Calculated properties

Sc₆Al₂CN (Fm3̄m, no. 225), uniaxial [111] strain of +2.4%
functional: rev-vdW-DF2
mean density of states in a window of roughly ±0.2 eV centred on E_F: 0.347 states/eV per atom

strontium copper oxide (SrCu₂O₂) (I4₁/amd, no. 141), uniaxial [001] strain of +1%
functional: PET-OMAD-S (machine-learned potential)
strain energy: 0.498 meV/atom
uniaxial stress (+ tensile, − compressive): 1.170 GPa

rubidium sodium hydride (Rb₄NaH₅) (R3̄m, no. 166)
functional: hybrid DFT (HSE06)
remark: without LO-TO splitting
highest optical phonon frequency at Γ: 782 cm⁻¹

SnSi₄O₉ (C2, no. 5)
functional: DD-RSH-CAM
computed bandgap energy: 5.97 eV

tetragonal platinum monosulfide
functional: PET-MAD-S 1.6 (machine-learned potential)
cell volume per atom: 18.6 Å³ per atom
measured: volume = 18.36 Å³/atom (diffraction)

Nb3Rh (Pm-3n)
functional: HSE12
mean density of states in a window of roughly ±0.4 eV centred on E_F: 0.394 states/eV per atom

CuZnHgBO₄ (I4̄, no. 82)
functional: DFT-PBEsol
remark: without LO-TO splitting
highest optical phonon frequency at Γ: 842 cm⁻¹

Li₃TaSe₂Te₂ (Cmm2, no. 35)
functional: hybrid DFT (HSE06)
computed E_g (direct): 3.128 eV

GaAl2P2As (P3m1), +2% uniaxial strain along [11-20]
functional: PET-OMAD-S (machine-learned potential)
mean phonon thermal conductivity κ_ph at a temperature of 300 K: 34.60 W/m·K
κ_L perpendicular to c at 300 K: 38.69 W/m·K
c-axis lattice thermal conductivity at 300 K: 26.44 W/m·K
mean phonon thermal conductivity κ_ph at 300 K, excluding phonon-isotope scattering: 35.04 W/m·K

TiCuAg intermetallic (I4mm, no. 107)
functional: BLYP
magnetization M: 0.15 Bohr magnetons per atom

ScSb₃Se₄TeS (Pm, no. 6)
functional: r²SCAN+D3(BJ)-ATM
heat of formation: -0.64 eV atom⁻¹

niobium tungsten vanadium carbide (Nb₂WVC₄) (P3m1, no. 156)
functional: DFT (r2SCAN)
remark: doubtful
room-temperature resistivity: 105.7 uOhm cm